Crystal  Symmetry  System  Method  Remark  Result  experimental value
Co1 H6 Li1 Na2  No. 164  -  r2SCAN meta-GGA  -  volume 10.4 Å³/atom  -
Sb1 Sc1 Se1 Te2  -  bromine-on-selenium substitution in a sheet, sublattice concentration 1/4  DFT (PBEsol)  -  work function 4.17 eV  -
Mg1 O2 Zn1  No. 51  mercury-on-zinc substitution (site 1 of 2), sublattice concentration 1/8  DFT (PBEsol)  -  substitution energy 3.43 eV  -
Al1 Cr5(1 0 1) surface  No. 123  5.5 Å thick  PET-OMat-S (machine-learned potential)  -  surface energy 2.84 J/m2  -
Ag6 As1 O6 P1  No. 146  -  r2SCAN meta-GGA  -  mean electron effective mass 0.77 m_e  -
Ca1 O4 Sb2  No. 12  two-dimensional structure, 1 layer thick  HISS  -  electron affinity 1.51 eV  -
CsKCd2P2  P-3m1  (11-20) surface, 8.8 Å film  PBEsol+D3(BJ)  doubtful: it includes the strain energy of another functional's geometry  surface energy 0.65 J/m2  -
Ag6 Al5  No. 8  germanium-on-aluminum substitution (next to 4 Ag and 8 Al), sublattice concentration 1/15  HSE06 hybrid DFT  -  substitution energy 0.48 eV  -
Au2 Zn3  No. 164  -  PBEsol+D3(BJ)  doubtful: it includes the strain energy of another functional's geometry  formation energy -0.11 eV/atom  -
Ag3Cu4  R3  neutral Ag vacancy, 28-atom cell  r2SCAN meta-GGA  -  mean outward shift of the defect site's first shell of neighbours -0.060 Å; largest shift of a host atom 0.431 Å  -
Co1 Ni2 Pd1(1 1 0) surface  No. 123  9.1 Å thick  HSE06 hybrid DFT  doubtful: the run may have ended in a false, metastable or unconverged electronic or spin state  net magnetic moment 1.05 μB/atom  -
Al1 Mg1 Pt2(1 1 0) surface  No. 123  4.1 Å thick  PET-OMat-S (machine-learned potential)  -  surface energy 1.38 J/m2  -
Zr8NO2  P-3m1  (10-10) surface, 11.7 Å film  r2SCAN+D3(BJ)  -  surface energy 1.86 J/m2  -
monoclinic lithium barium phosphate  -  -  DFT (PBEsol)  -  lattice constant a 5.103 Å; lattice constant b 8.825 Å; lattice constant c 8.644 Å  -
Hf2 S5 Te1 Zr1  No. 1  -  r2SCAN+D3(BJ)  -  formation energy -1.73 eV/atom  -
Hf2 N2 Ti1  No. 12  -  r2SCAN meta-GGA  -  formation energy -1.62 eV/atom  -
Ge1 Si2 Sn1(1 0 0) surface  No. 40  12.1-Å-thick slab passivated with hydrogen  sX-LDA  -  electron affinity 3.82 eV  -
Zn10S2TeSe7  P1  close pair  DD-RSH-CAM+SOC  -  theoretical widest gap near the Fermi level 2.534 eV; theoretical gap between filled and empty levels 2.534 eV  -
H1 In1 O2  No. 198  thallium-on-indium substitution, sublattice concentration 1/8  HSE06 hybrid DFT  -  theoretical widest gap near the Fermi level 2.929 eV; theoretical gap between filled and empty levels 2.929 eV  H1 In1 O2 (Pmn21): optical gap = 3.7 eV (at an unstated temperature, by diffuse reflectance, on a powder)
Sn3 Ti5  No. 193  -  r2SCAN+SOC  -  density of states within about 0.4 eV of the Fermi level 0.832 states/eV per atom  -
cubic zinc peroxide  -  palladium-on-zinc substitution, sublattice concentration 1/16  DFT (PBEsol)  -  net spin moment of the cell 2 μB; largest spin moment on one atom 1.150 μB  -
Cu1 Ga1 Hg2 S4  No. 82  aluminum-on-mercury substitution (site 1 of 2), sublattice concentration 1/8  HSE06 hybrid DFT  -  theoretical widest gap near the Fermi level 1.050 eV; theoretical gap between filled and empty levels 0.000 eV  -
Hf4C3N  P4/mmm  (110) surface, 6.9 Å film  SOGGA  doubtful: it includes the strain energy of another functional's geometry  surface energy 2.02 J/m2  -
In4 La1 Pd2 Y1(0 1 0) surface  No. 38  4.6 Å thick  HSE06 hybrid DFT  -  work function 3.86 eV  -